Calculations on Pd₇Li [Fm-3m, no. 225] (on the lattice of Pd7Ni) with PBEsol yield a DOS within ~0.2 eV of EF of 1.472 states/eV per atom.
Calculations on Rb₂HgF₅ [P4/mmm, no. 123] with r2SCAN yield a formation energy of -2.13 eV/atom.
With PET-OMat-S (machine-learned potential), we obtain for WNbC₂ [P31m, no. 157] a formation energy of -0.01 eV/atom.
With AM05, we obtain for HgTe (mercury telluride) [P3₂21, no. 154] (+2% biaxial strain in the (11-20) plane, other dimensions held) a strain energy of 6.386 meV/atom and an average in-plane normal stress (+ tensile, − compressive) of 1.778 GPa.
Experimentally, AuBr3 (P21/c) at ambient pressure has a volume of 30.66 Å³/atom (diffraction). Calculations on AuBr₃ (gold(III) bromide) [P-1, no. 2] (at 3 GPa) with r2SCAN+D3(BJ) yield a volume per atom of 26.6 A^3/atom.
Calculations on Bi₄O₄TeS [Cmmm, no. 65] with LAK yield a hole effective mass mh* harmonically averaged over directions of 0.529 m₀.
Calculations on Cd6ZnSe7 [R3m] with PET-OMat-S (machine-learned potential) yield a c44 of 14.11 GPa, a VRH Poisson's ratio of 0.340, a longitudinal acoustic velocity (polycrystalline average) of 3.558 km/s, a transverse acoustic velocity vT in polycrystalline form of 1.751 km/s and a Debye temperature from elastic wave velocities of 190.5 K.
Calculations on InGaGe₂O₇ [Imma, no. 74] with PBEsol yield an arithmetic mean of the Voigt and Reuss shear moduli of 67.40 GPa, a VRH-averaged elastic modulus E of 183.2 GPa, a highest Γ-point phonon frequency of the simulation cell of 847.1 cm^-1, a VRH Poisson's ratio of 0.359, a longitudinal acoustic velocity (polycrystalline average) of 6.806 km/s and a transverse acoustic velocity vT in polycrystalline form of 3.195 km/s.